DFT results

| formula | space group | case | method | remark | result | expt. |
|---|---|---|---|---|---|---|
| cubic strontium magnesium molybdate | - | - | DFT-PBEsol | - | volume 12.2 Å³ per atom | Sr2MgMoO6 (P-1): volume = 12.27 Å³/atom (diffraction) |
| Na2LiInBr4Cl2 | P1 | - | DFT-HSE06 | - | calculated band gap 4.24 eV | - |
| zinc-blende BP | F-43m | - | DFT-HSE06 | - | calculated band gap 1.96 eV | band gap = 2.1 eV |
| Pt3Al | Pm-3m | -2.25% uniaxial strain along [111] | LDA (VWN)+SOC | - | density of states within about 0.2 eV of the Fermi level 0.634 states/eV per atom; mean Fermi velocity 3.583 10⁵ m/s | - |
| La₂ZnSi | Amm2, no. 38 | - | DFT-r2SCAN | - | volume 26.7 Å³ per atom | - |
| Zr2NiP | Amm2 | - | DFT-r2SCAN | - | volume 16.7 Å³ per atom | - |
| In₂GaAlSb₄ | R3m, no. 160 | - | vdW-DF3-opt2 | - | volume 32.3 Å³ per atom | - |
| zinc aluminum selenide (ZnAl₂Se₄) | P-42m, no. 111 | - | DFT-PBEsol | - | volume 23.4 Å³ per atom | ZnAl2Se4 (I-4): volume = 23.58 Å³/atom (diffraction) |
| HfZrSi2O8 | I-4m2 | - | HSE06+BSE | - | binding energy of the lowest direct exciton 0.975 eV; energy of the lowest bright exciton 5.934 eV; refractive index at 589 nm with excitons 2.048 | - |
| LiAgAl₂Te₂Se₂ | C2, no. 5 | - | DFT-PBEsol | doubtful | hole mass (harmonic mean over directions) 0.479 m_e | - |
| In2AlN3 | P-3m1 | +0.8% biaxial strain in the (0001) plane | DFT-PBEsol | - | volume 11.3 Å³ per atom | - |
| KSeO₂H | P2₁/m, no. 11 | on the lattice of KSeO2F | DFT-HSE06 | - | calculated band gap 4.10 eV | - |
| Pt2B3 | P63/mmc | - | DFT-PBEsol | - | density of states within about 0.2 eV of the Fermi level 0.350 states/eV per atom | - |
| LaSb2O4I | P4/mmm | - | r2SCANh | - | calculated smallest direct gap 1.869 eV | - |
| Ca4Si2Se7S | Pm | - | PBEsol0 | - | calculated smallest direct gap 3.986 eV | - |
| K₂NaLiSSe | Pmm2, no. 25 | -0.5% biaxial strain in the (100) plane | DFT-PBEsol | - | lowest optical phonon at the zone centre (negative if imaginary) 79.85 cm⁻¹; mean electronic relative permittivity 3.833; long-wavelength refractive index (mean over directions) 1.958 | - |
| Rb₂VF₄ | I4/mmm, no. 139 | +0.5% biaxial strain in the (001) plane | DFT (LDA) | - | magnetic moment 0.00 μB per atom | - |
| LiHfPtGa | F-43m | - | DFT-PBEsol | - | formation energy -0.85 eV per atom | - |
| Pd2Te | P63/mmc | - | r2SCAN+SOC | - | volume 19.5 Å³ per atom | - |
| BaAgZn₂Ga | Imm2, no. 44 | - | vdW-DF3-opt1 | doubtful: it includes the strain energy of another functional's geometry | formation energy -0.28 eV per atom | - |
| CaY₂O₄ | Cmcm, no. 63 | - | DFT-HSE06 | - | calculated band gap 4.72 eV | - |
| AgIn₅S₈ | P-42m, no. 111 | - | DFT-r2SCAN | without LO-TO splitting | highest zone-center phonon 353 cm⁻¹ | - |
| SrMnRuP2 | I-4m2 | - | DFT-PBEsol | not the ground state | density of states within about 0.2 eV of the Fermi level 0.763 states/eV per atom; spin polarisation near the Fermi level -49.79 %; largest spin moment on one atom 1.077 μB | - |
| face-centered cubic aluminum | - | -3.6% uniaxial strain along [111], other dimensions held | DFT-PBEsol | - | resistivity times mean free path, ρλ (in the basal plane) 4.879 10⁻¹⁶ Ω m²; resistivity times mean free path, ρλ (along c) 5.372 10⁻¹⁶ Ω m² | - |